First-principles data

Calculations on the Mg$_2$CdO$_3$(10$\bar{1}$0) surface [P$\bar{3}$m1] (film 10.6 angstroms in thickness) with HSEsol yield a CBM depth below vacuum of 3.77 eV.
Calculations on the cubic PdSe$_2$(001) surface (film 12.5 angstroms in thickness) with GGA-PBE yield a DOS within ~0.2 eV of E$_F$ of 0.452 states/eV per atom.
With GGA-PBE, we obtain for the Ta$_2$O$_5$(010) surface [Cmmm] (film 6.5 angstroms in thickness) (remark: doubtful: it includes the strain energy of another functional's geometry) a surface formation energy of 0.63 J/m^2.
With PBE0@PBE, we obtain for the CdZnTe$_2$(11$\bar{2}$0) surface [P3m1] (film 6.6 angstroms in thickness) an ionisation energy of 6.32 eV.
With r2SCAN+SOC, we obtain for the (11-20) surface of Ta2C [R-3m] (7.7 Å film) a DOS within ~0.2 eV of E$_F$ of 0.747 states/eV per atom.
Calculations on the LaSbTe(100) surface [P4/nmm] (film 6.5 angstroms in thickness) with GGA-PBEsol yield a DOS within ~0.2 eV of E$_F$ of 0.772 states/eV per atom.
Calculations on the CsCNO(100) surface [Pnma] (film 3.9 angstroms in thickness) with GGA-PBEsol yield a theoretical band gap of 4.56 eV.
With GGA-PBEsol, we obtain for SnGeSi$_4$ [Imm2] a volume of 22.6 Å³ per atom.
With BLYP, we obtain for a 2D slab of TiSnS$_2$Se$_2$ [Pm] (1 monolayer) a work function Φ of 5.51 eV.
Calculations on TiO$_2$ [C2] with GGA-PBEsol yield a lattice constant a of 8.643 Å, a length of lattice vector b of 13.57 Å and a cell length c of 5.527 Å.
Calculations on the SnGeSi(100) surface [Ima2] (4.1 Å thick hydrogen-passivated film) with GGA-PBEsol yield a centre-to-centre vertical distance between the film's highest and lowest atoms other than hydrogen of 2.135 Å and a shortest distance between non-H atoms of 2.338 Å.
Calculations on the (0001) surface of hcp Cd [P63/mmc] (11.3 Å film) with MACE-MPA-0 (machine-learned potential) yield a surface formation energy of 0.21 J/m^2. Measurements on Cd (phase not stated) find a mean surface energy of 0.675 J/m² (563 to 573 K).
With HSE, we obtain for the In$_2$PSb(11$\bar{2}$0) surface [P3m1] (film 6.7 angstroms in thickness) a CBM depth below vacuum of 4.10 eV.
With GGA-PBE, we obtain for a thin film exposing the (10$\bar{1}$0) face of TaN (t ≈ 8 Å, outermost Ta atoms replaced with Zr) a work function Φ of 3.45 eV.
With DFT-LDA, we obtain for a neutral native Li interstitial in Li$_5$ScN$_2$Te [P4/mmm] (supercell size: 36 atoms) (remark: doubtful: the average over energy may be far from the value at the Fermi level itself, and can even change the other way) a DOS within ~0.4 eV of E$_F$ of 0.075 states/eV per atom.
Calculations on a neutral H interstitial in zinc-blende AlP (supercell size: 54 atoms) with GGA-PBEsol yield a largest host-atom relaxation distance of 0.667 Å.
Calculations on Ti$_2$VFe$_3$ [P$\bar{3}$m1] with PET-OMat-S (machine-learned potential) yield a Voigt–Reuss–Hill shear modulus of 73.26 GPa, an E$_{Hill}$ of 194.6 GPa, a maximum phonon frequency at Γ (simulation cell) of 289.7 cm-1, a mixing energy relative to TiFe and VFe in the Pm$\bar{3}$m structure of 4.459 meV/atom, a Poisson's ratio (Voigt–Reuss–Hill average) of 0.328 and a polycrystalline longitudinal elastic wave velocity v$_l$ of 6.421 km s⁻¹.
Calculations on CaZn3Cu2 [P6/mmm] with GGA-PBEsol yield a volume of 15.9 Å³ per atom.
Calculations on clinopyroxene MgGeO$_3$ [C2/c] with GGA-PBE yield a lattice constant a of 9.751 Å, a length of lattice vector b of 9.083 Å, a cell length c of 5.243 Å, a crystallographic density D$_x$ of 4.225 g cm⁻³, an average nearest-neighbor distance of 1.830 Å and a β (conventional cell) of 101.1 degrees. Measurements on it find a = 9.604, b = 8.937, c = 5.16 Å (298 K, X-ray powder diffraction, on the paper's own axes). Measurements on MgGeO3 (ilmenite, R-3) find a density of 4.97 g/cm³.
With GGA-PBE, we obtain for PtInGa [F$\bar{4}$3m] (remark: doubtful: it includes the strain energy of another functional's geometry) a heat of formation of -0.47 eV/atom.
Calculations on the MoGeSi(110) surface [I4mm] (film 11.5 angstroms in thickness) with GGA-PBEsol yield a theoretical band gap of 0.00 eV.
With GGA-PBEsol, we obtain for AuGa2 [Fm-3m] a DOS within ~0.4 eV of E$_F$ of 0.310 states/eV per atom.
Calculations on the FeB-type LaSi(010) surface (film 5.9 angstroms in thickness) with PBE+D3(BJ) yield a DOS within ~0.2 eV of E$_F$ of 1.067 states/eV per atom.
With GGA-PBE, we obtain for PbSi$_2$Ge$_3$ [Cm] a DOS within ~0.4 eV of E$_F$ of 0.111 states/eV per atom.